DFT results

According to mBJ, monoclinic ordered PbHf0.5Ti0.5O3 (Cm, monoclinic) has a computed widest gap in the density of states around E_F of 3.153 eV and a computed E_LUMO − E_HOMO of 3.153 eV.
At the HSE06@PBE level, γ-GaSe (with +2% equibiaxial strain applied parallel to (0001)) shows a computed widest gap in the density of states around E_F of 0.943 eV and a computed E_LUMO − E_HOMO of 0.943 eV. Experiment gives unstrained GaSe (R3m) a band gap of 2.0 eV.
At the r²SCAN level, Mn3NiF8 (P2/m) shows a computed widest gap in the density of states around E_F of 1.766 eV and a computed E_LUMO − E_HOMO of 1.766 eV.
According to revPBE, cubic ordered Sn0.25Si0.75C (P-43m, cubic) has a computed widest gap in the density of states around E_F of 1.749 eV and a computed E_LUMO − E_HOMO of 1.749 eV.